According to PBE0, Lu$_2$BaO$_4$ (space group Cmcm) has a cell volume per atom of 15.1 Å³/atom.
According to DFT (r2SCAN), MoTiN$_2$ (space group P6$_3$/mmc) has a TDDFT reflectance at 58.4 nm of 21.8 %, a TDDFT reflectance at 30.4 nm of 1.6 %, a TDDFT absorption depth at 58.4 nm of 5.1 nm and a TDDFT absorption depth at 30.4 nm of 9.5 nm.
According to DFT-PBEsol, NbLaSi$_3$ (space group P6$_3$/mmc) has a magnetization M of 0.00 Bohr magnetons per atom.
At the Meep, on r²SCAN level, Sc$_4$GeS$_2$ (space group Cmcm) shows a wire-grid polarizer extinction ratio at 365 nm of 21.9 dB and an optical transmission through the wire-grid polarizer (WGP) at 365 nm of 65 %.
According to phonons alone in PBEsol, at 300 K, MoTiB$_2$ (space group Amm2) has an electron mean free path λ (300 K) of 19.9 nm.
According to Slack's formula on r²SCAN+U's elastic constants, huanzalaite (magnesium tungstate) has a κ$_L$ (Slack, 300 K) of 6.8 W m⁻¹ K⁻¹.
At the the bands' velocities (r²SCAN, with PBEsol's spin-orbit correction) level, YAgSb2 (space group P4/nmm) shows a Drude plasma frequency from r2SCAN, SOC-corrected where applicable of 4.00 eV.
According to DFT (r2SCAN), the (110) surface of CuAg$_2$AsS$_4$ (space group I-4) has a γ$_{surf}$ of 0.41 J m⁻².
According to DFT (r2SCAN), CoAgBa$_2$N$_2$ (space group Pmmm) has a heat of formation of -0.38 eV atom⁻¹.
At the DFT (r2SCAN) level, ZnNi$_2$Sc$_2$ (space group Immm) shows a theoretical energy gap of 0.00 eV.
At the Boltzmann equation in r²SCAN level, CaGe$_2$O$_5$ (space group Pbam) shows a wave-like tunneling fraction of the lattice thermal conductivity at room temperature from the Boltzmann transport equation with r2SCAN of 5.78 %, a ratio of largest to smallest principal lattice thermal conductivity at room temperature from the phonon Boltzmann equation at the r²SCAN level of 1.55, a smallest eigenvalue of the κ$_L$ tensor at room temperature (r2SCAN-BTE) of 7.74 W m⁻¹ K⁻¹, a mean relative phonon linewidth at room temperature (r2SCAN) of 1.3 % and a r2SCAN direction-averaged lattice thermal conductivity κ$_L$ at room temperature of 10.42 W m⁻¹ K⁻¹.
At the an optimally tuned hybrid (PBE-based, with a spin-orbit correction) level, BaSHI (space group P6$_3$mc) shows a theoretical E$_g$^dir − E$_g$ (optimally tuned hybrid) of 0.20 eV.
At the r²SCAN+rVV10 level, the (111) surface of Na$_5$AsS$_4$Br$_2$ (space group Amm2) shows a γ$_{surf}$ of 0.38 J m⁻².
According to DFT (r2SCAN), BeZn$_3$O$_4$ (space group I-42m) has a ρ of 5.40 g/cm^3, an energy relative to competing phases of 39 meV/atom and an energy of cohesion of 4.35 eV atom⁻¹.
At the DFT-PBEsol level, Co$_4$Fe$_5$Ge (space group R-3m) shows a ρ$_{ph}$(300 K) along the most conductive axis of 4.80 μΩ-cm, an average current spin polarisation with electron–phonon scattering alone of 89 %, a magnitude of the mean phonon-limited current spin polarization of 89 % and a largest phonon-limited transport spin polarisation along any direction of 96 %.
At the Boltzmann equation in r²SCAN level, Cu$_2$ZnSiS$_4$ (copper zinc silicon sulfide) (space group Pmn2$_1$) shows a wave-like tunneling fraction of the lattice thermal conductivity at room temperature from the Boltzmann transport equation with r2SCAN of 2.00 %, a ratio of largest to smallest principal lattice thermal conductivity at room temperature from the phonon Boltzmann equation at the r²SCAN level of 1.30, a smallest eigenvalue of the κ$_L$ tensor at room temperature (r2SCAN-BTE) of 6.57 W m⁻¹ K⁻¹, a mean relative phonon linewidth at room temperature (BTE, r2SCAN) of 2.30 % and a r2SCAN direction-averaged lattice thermal conductivity κ$_L$ at room temperature of 7.66 W m⁻¹ K⁻¹.
At the hybrid DFT (HSE06) level, Li$_4$P$_2$O$_7$ (lithium pyrophosphate) (space group P-1) shows a theoretical energy gap of 7.66 eV.
According to DFT (r2SCAN), AlZr$_2$N (space group P6$_3$/mmc) has a cell volume per atom of 16.4 Å³/atom.
At the derived from AMSET without the carriers' screening of phonons (r²SCAN's bands fitted to HSE06's, with spin-orbit coupling), and from the phonons' Boltzmann equation (r²SCAN) level, Li2SiS3 (space group Cmc21) shows an n-type zT_max at 600 K with κ$_{lat}$ extrapolated from 300 K of 0.134.
According to DFT (r2SCAN), CoLaGe (space group P4/nmm) (without spin polarization) has a ρ of 7.25 g/cm^3, an energy of cohesion of 4.72 eV atom⁻¹ and a Fermi-level density of states of 0.73 per eV per atom.
At the DFT (r2SCAN) level, the (0001) surface of Ti$_2$ZrN (space group P6$_3$/mmc) shows a γ$_{surf}$ of 1.94 J m⁻².
At the DFT (r2SCAN) level, AgCaPO$_4$ (space group Cmcm) shows a cell volume per atom of 12.8 Å³/atom.
At the DFT (r2SCAN) level, Pd5Al2 (space group Ibam) shows a ρ of 9.44 g/cm^3, an energy relative to competing phases of 36 meV/atom, an energy of cohesion of 4.65 eV atom⁻¹ and a Fermi-level density of states of 0.32 per eV per atom.
According to DFT (r2SCAN), Zr2N (space group P42/mnm) has a ρ$_{ph}$(300 K) along the most conductive axis of 15.55 μΩ-cm.
At the r²SCAN+rVV10 level, the (001) surface of α-strontium aluminate shows a γ$_{surf}$ of 1.44 J m⁻².
At the r²SCAN+rVV10 level, PdSO$_3$ (palladium sulfite) (space group P2$_1$/m) shows a ρ of 4.44 g/cm^3, an energy relative to competing phases of 53 meV/atom and an energy of cohesion of 4.20 eV atom⁻¹.
At the hybrid DFT (HSE06) level, Zn$_4$CdS$_5$ (space group I-4) shows a theoretical minimum direct band gap of 3.04 eV. Experimentally, Zn4CdS5 (alloy, F-43m) has a band gap of 3.25 eV (film, 190 nm, optical absorption).
At the DFT (r2SCAN) level, GaInPd$_2$ (space group P6$_3$/mmc) shows a heat of formation of -0.60 eV atom⁻¹.
At the DFT (r2SCAN) level, MgCaBaP$_2$ (space group Cmc2$_1$) shows a magnetization M of 0.00 Bohr magnetons per atom.
At the DFT (r2SCAN) level, La$_4$GeSbTe$_2$ (space group P2/m) shows a photon-energy span of the optically clear window above the lowest-lying plasmon mode of 0.14 eV, a photon-energy span of the hyperbolic band of 0.00 eV, a chroma of 3, a lightness index L* of 64, a CIELAB a* of -3 and a b* of -1.
At the Boltzmann equation in r²SCAN level, Ba3Zn3(TeO6)(PO4)2 (space group P321) shows a wave-like tunneling fraction of the lattice thermal conductivity at room temperature from the Boltzmann transport equation with r2SCAN of 22.36 %, a ratio of largest to smallest principal lattice thermal conductivity at room temperature from the phonon Boltzmann equation at the r²SCAN level of 1.71, a lowest directional κ$_L$ at room temperature (r2SCAN) of 1.25 W m⁻¹ K⁻¹, a mean relative phonon linewidth at room temperature (BTE, r2SCAN) of 4.52 % and an isotropic average of the lattice thermal conductivity tensor at room temperature (Boltzmann transport, r2SCAN meta-GGA) of 1.54 W m⁻¹ K⁻¹.
According to Boltzmann equation in r²SCAN+U, copper molybdate-III (remark: without scattering by spins) has a ratio of maximum to minimum directional lattice thermal conductivity at room temperature from the Boltzmann transport equation with r2SCAN+U of 3.66, a κ$_{lat}$ along the lowest-conductivity axis (T = 300 K, BTE, r²SCAN+U) of 2.26 W m⁻¹ K⁻¹ and a r2SCAN+U direction-averaged lattice thermal conductivity κ$_L$ at room temperature of 5.76 W m⁻¹ K⁻¹.